crystal & symmetry & case & functional & remark & result & measured \\
\hline
MgZrTiO$_5$ & Amm2, orthorhombic & N-on-O substitution (next to 2 Mg and 2 Ti), 10% N doping & LAK & - & total spin moment per cell 1 Bohr magnetons; maximum local spin moment 0.573 Bohr magnetons & - \\
In6Se5S & Cm & neutral Se vacancy (site 1 of 5), 36-atom cell & PBE+D3(BJ) & - & average outward relaxation of the first-neighbor shell around the defect -0.315 Å; max. displacement of host atoms 0.360 Å & - \\
β1-NiZn (110) surface & - & film 11.5 angstroms in thickness & WC & doubtful: it includes the strain energy of another functional's geometry & surface energy σ 1.91 J m⁻² & - \\
ordered Sn$_{0.25}$Ge$_{0.75}$ & R3m, rhombohedral & - & GFN1-xTB (tight binding) & - & atomic volume 26.2 Å³/atom & - \\
ordered ZnS$_{0.5}$Se$_{0.5}$ (10-10) surface & P6$_3$mc, hexagonal & film 10.3 angstroms in thickness & DFT-r2SCAN & doubtful: it includes the strain energy of another functional's geometry & surface energy σ 0.53 J m⁻² & - \\
KAu4Sn2 & I4/mcm & neutral K interstitial, 28-atom cell, from the pure elements & r²SCAN+rVV10 & doubtful: it includes the strain energy of another functional's geometry & defect formation energy 0.05 eV & - \\
AlTaO$_4$ & C2/m, monoclinic & - & MACE-MPA-0 (machine-learned potential) & - & atomic volume 12.2 Å³/atom & volume 11.73 Å³/atom (diffraction) \\
Cu$_2$ZnPbS$_4$ (100) surface & I-4, tetragonal & film 11.1 angstroms in thickness & PET-OMAD-S (machine-learned potential) & - & surface energy σ 0.59 J m⁻² & - \\
BaCaTiNbO6 & P4mm & - & DFT (LDA) & - & density of states within about 0.4 eV of the Fermi energy 0.209 states/eV per atom & - \\
Cu2O & Pn-3m & (111) surface, 12.2 Å film & DFT-HSE06 & - & electron affinity 3.76 eV & Cu2O (cuprite, Pn-3m): electron affinity 3.1 eV (300 K, approximate value) \\
BaSb$_2$O$_6$ & P-31m, trigonal & Si-on-Sb substitution, sublattice concentration 1/6 & DFT-PBEsol & - & cell parameter a 5.249 Å; unit-cell parameter c 5.775 Å; average nearest-neighbor distance at the 6-coordinate dopant site 1.799 Å; ΔV/V (per-atom volumes) -3.602 % & - \\
Pb$_3$GeSi$_3$C$_5$ & P3m1, trigonal & Bi-on-Pb substitution (site 1 of 3), sublattice concentration 1/9 & SevenNet-l3i5 (machine-learned potential) & - & ΔE$_{sub}$ -0.25 eV & - \\
ordered W$_{0.5}$Mo$_{0.5}$S$_2$ & Pm, monoclinic & atomically thin sheet, 2L & HSE06@PBE & - & theoretical VBM–CBM gap 1.80 eV & W0.5Mo0.5S2 (alloy, P63/mmc): optical gap 1.87 eV (1 layer, reflectance contrast at room temperature) \\
rutile HfO$_2$ & - & - & DFT (LDA) & - & theoretical E$_g$ (direct) 3.765 eV & HfO2 (monoclinic, P21/c): smallest direct gap 5.61 eV (powder, 300 K, diffuse reflectance) \\
HfZrTiN$_3$ (010) surface & Imm2, orthorhombic & film 4.4 angstroms in thickness & DFT-r2SCAN & - & mean nearest-neighbour (NN) spacing 2.159 Å; extent of the slab's atomic coordinates along the surface normal 2.488 Å; minimum nearest-neighbour distance 2.136 Å & - \\
covellite CuS & - & Ag-on-Cu substitution (3-fold site), 16.7% Ag doping & DFT-PBEsol & - & density of states within about 0.4 eV of the Fermi energy 0.323 states/eV per atom & - \\
PtAu2Cu9 & P-3m1 & (0001) surface, 12.8 Å film & DFT-PBEsol & - & theoretical VBM–CBM gap 0.00 eV & - \\
TaIrSi & Pnma, orthorhombic & Ga-on-Si substitution, 12.5% Ga doping & SCAN & - & density of states within about 0.4 eV of the Fermi energy 0.315 states/eV per atom & - \\
ordered ZnS$_{0.4}$Se$_{0.4}$Te$_{0.2}$ (11-20) surface & R3m, rhombohedral & film 6.0 angstroms in thickness & DFT-PBE & - & E$_{vac}$ − E$_{VBM}$ 5.52 eV & - \\
Na$_4$AgCl$_5$ & Immm, orthorhombic & - & DFT-PBE & - & formation energy from the elements -1.57 eV per atom & - \\
ordered Sn$_{0.5}$Ge$_{0.5}$ & Fmmm, orthorhombic & - & r²SCAN+SOC & - & theoretical VBM–CBM gap 0.00 eV & - \\
zinc-blende SnC (110) surface & - & 10.7 Å thick hydrogen-passivated film & DFT-PBE & - & surface energy γ relative to the bulk crystal and gas-phase H$_2$ -0.220 J m⁻² & - \\
ordered Ge$_{0.25}$Si$_{0.75}$ & Pm, monoclinic & In-on-Ge substitution (site 1 of 3), sublattice concentration 1/6 & DFT-PBEsol & - & theoretical E$_{gap}$ (HOMO-LUMO) 0.000 eV & - \\
Hf2CN & Pmmn & (010) surface, 9.1 Å film & PW91 & - & density of states within about 0.2 eV of the Fermi energy 0.147 states/eV per atom & - \\